indium gallium aluminum antimonide InGa3Al4Sb8 [R3m] / HISS / average volume per atom 29.4 A^3/atom
Ti-Ni compound Ti2Ni [I4/mmm] / PET-OMat-S (machine-learned potential) / average volume per atom 14.6 A^3/atom; vs experimental value: Ti2Ni (Fd-3m): volume 14.94 Å³/atom (diffraction)
Cu4Zn2Si2SeS7 [Pm] / HSE06 / average volume per atom 18.7 A^3/atom
magnesium zinc oxide Mg3ZnO4 [C2/m] / MACE-MPA-0 (machine-learned potential) / average volume per atom 9.8 A^3/atom
trilithium tantalate (Li3TaO4) [C2/m] / PBEsol / average volume per atom 9.3 A^3/atom; vs experimental value: Li3TaO4 (C2/c): volume 9.43 Å³/atom (293 K, diffraction)
Ag2ZnGeS4 [I-42m] / PET-MAD-S 1.6 (machine-learned potential) / average volume per atom 21.5 A^3/atom
RhNiCu [P4mm] / SevenNet-0 (machine-learned potential) / average volume per atom 12.6 A^3/atom
scandium indium bismuth oxide ScInBiO2 [I4mm] / r²SCAN+rVV10 / average volume per atom 18.0 A^3/atom
InGa3P2Bi2 [P-4m2] / LDA / average volume per atom 26.1 A^3/atom
potassium gold iodide K3AuI2 [I4/mmm] / rev-vdW-DF2 / average volume per atom 41.9 A^3/atom
Hf2ZrVN4 [Pmmm] / PBEsol / average volume per atom 10.9 A^3/atom
Pt-Pd compound PtPd2 [P-3m1] / r²SCAN / average volume per atom 15.0 A^3/atom
wurtzite beryllium monoxide, (10-10)-plane biaxial strain: +2% / r²SCAN+D3(BJ) / average volume per atom 7.0 A^3/atom; vs experimental value: unstrained BeO (P63mc): volume 6.90 Å³/atom (diffraction)
CsRb3Ca4As2Sb2 [I4mm] / SevenNet-0+D3(BJ) (machine-learned potential) / average volume per atom 37.3 A^3/atom
CaPdCoP2 [F222] / PET-OMat-S (machine-learned potential) / average volume per atom 15.6 A^3/atom
Rb2LiRhBr6 [P-3m1], +2% uniaxial strain along [11-20] / r²SCAN / average volume per atom 30.7 A^3/atom
cadmium magnesium telluride CdMg3Te4 [Pmm2] / AM05 / average volume per atom 34.5 A^3/atom
PtPd3 [I4/mmm] / SCAN / average volume per atom 14.7 A^3/atom
ZrPd2Au [I4/mmm] / HISS+SOC / average volume per atom 16.5 A^3/atom
Si3C2Sn [Cm] / HSE06 / average volume per atom 15.6 A^3/atom
titanium tantalum niobium nitride TiTaNb4N6 [P-6m2] / r²SCAN / average volume per atom 10.5 A^3/atom
Bi2Sb4O8Te [P-1] / r²SCAN / average volume per atom 21.1 A^3/atom
calcium ruthenium oxide CaRuO4 [I41/a], (001)-plane biaxial strain: +1% / r²SCAN+rVV10 / average volume per atom 12.8 A^3/atom
Al3GaN2PAs [Cm] / r²SCAN+SOC / average volume per atom 15.4 A^3/atom
GeSi3C3Sn [R3m] / r²SCAN / average volume per atom 14.0 A^3/atom
Ta-Nb-W-Ru compound TaNb2W2Ru [Cmmm] / HSE06 / average volume per atom 16.3 A^3/atom
Hf5BN4 [I4/m] / BLYP / average volume per atom 12.6 A^3/atom
GeSiO4 [Pmmm] / PET-MAD-S 1.6 (machine-learned potential) / average volume per atom 8.6 A^3/atom
NiWO4 [P2/c] / r²SCAN (remark: not the ground state) / average volume per atom 10.6 A^3/atom; vs experimental value: volume 10.65 Å³/atom (diffraction)
Fr2CuAgTiSe4 [C222] / r²SCAN / average volume per atom 30.4 A^3/atom
Ba-Pd-Ga compound Ba2PdGa [R3m] / r²SCAN / average volume per atom 39.2 A^3/atom
InGa5Sb6 [R3] / PBEsol+D3 / average volume per atom 29.0 A^3/atom